Simulation summary

| formula | symmetry | system | theory | result | experiment |
|---|---|---|---|---|---|
| Rh-Co compound RhCo3 | P-6m2, hexagonal | P = 20 GPa | PBEsol | a-axis lattice constant 2.495 Å; unit-cell edge length c 7.833 Å; crystal density 11.00 g/cm³; mean NN distance 2.397 Å | - |
| Hf3Zr2N5 | C2/m | -2% uniaxial strain along [100] | r²SCAN | a-axis lattice constant 10.44 Å; cell parameter along the b axis 3.228 Å; unit-cell edge length c 7.894 Å; crystal density 11.25 g/cm³; mean NN distance 2.238 Å; shortest N–X distance (X in the first shell) 2.211 Å | - |
| Na2VGe3O9 | P63/m, hexagonal | - | PBE+U | a-axis lattice constant 6.741 Å; unit-cell edge length c 10.43 Å | - |
| orthorhombic perovskite rubidium niobate | - | - | PBEsol | a-axis lattice constant 3.985 Å; cell parameter along the b axis 5.793 Å; unit-cell edge length c 5.820 Å; crystal density 5.595 g/cm³; longest O bond length in the first coordination shell 2.005 Å | a = 3.994, b = 5.822, c = 5.865 Å (orthorhombic perovskite, single crystal, 293 K, single-crystal XRD, on the paper's own axes) |
| indium sodium oxide (InNaO) | P4/mmm, tetragonal | -1% (001) biaxial strain | PBEsol | a-axis lattice constant 3.313 Å; unit-cell edge length c 4.454 Å; crystal density 5.224 g/cm³; mean NN distance 2.265 Å; shortest Na–X distance (X in the first shell) 2.343 Å; longest Na bond length in the first coordination shell 2.343 Å | - |
| ordered Hf0.5Ti0.5O2 | P21/m, monoclinic | - | PBEsol | a-axis lattice constant 5.605 Å; cell parameter along the b axis 3.339 Å; unit-cell edge length c 7.180 Å; crystal density 7.634 g/cm³; mean NN distance 1.970 Å; β (conventional cell) 110.0 ° | Hf0.5Ti0.5O2 (Pbcn): density 7.21 g/cm³ |
| Sn2Sb2Se5 | Cm | -2% uniaxial strain along [100] | r²SCAN | a-axis lattice constant 12.95 Å; cell parameter along the b axis 5.870 Å; unit-cell edge length c 9.263 Å; crystal density 5.673 g/cm³; mean NN distance 2.741 Å; shortest Se–X distance (X in the first shell) 2.671 Å | - |
| alpha-silicon nitride | - | +2.4% (11-20) biaxial strain | PBE | a-axis lattice constant 7.922 Å; unit-cell edge length c 5.796 Å; crystal density 3.017 g/cm³; mean NN distance 1.755 Å; shortest Si–X distance (X in the first shell) 1.746 Å; longest Si bond length in the first coordination shell 1.788 Å | unstrained Si3N4 (α, P31c): a = 7.753, c = 5.618 Å (X-ray diffraction), density 3.2 g/cm³ (300 K) |
| Pt-Al-Pb compound PtAlPb | Imma, orthorhombic | - | LDA | a-axis lattice constant 5.605 Å; cell parameter along the b axis 6.092 Å; unit-cell edge length c 6.643 Å; crystal density 12.57 g/cm³; mean NN distance 2.704 Å | - |
| RbMnTa2O7 | Pmc21 | - | PBE+U | a-axis lattice constant 11.21 Å; cell parameter along the b axis 5.115 Å; unit-cell edge length c 5.352 Å | - |
| CoAuC2Se2 | Pc, monoclinic | -1.5% (001) biaxial strain | PBE | a-axis lattice constant 5.343 Å; cell parameter along the b axis 5.542 Å; unit-cell edge length c 5.448 Å; crystal density 9.016 g/cm³; mean NN distance 1.992 Å; shortest C–X distance (X in the first shell) 1.930 Å | - |
| strontium zirconate (SrZrO3) | Imma, orthorhombic | - | PBE | a-axis lattice constant 5.869 Å; cell parameter along the b axis 8.239 Å; unit-cell edge length c 5.876 Å; crystal density 5.302 g/cm³; mean NN distance 2.193 Å | SrZrO3 (orthorhombic-I perovskite, Pnma): density 5.46 g/cm³ (298 K, theoretical density) |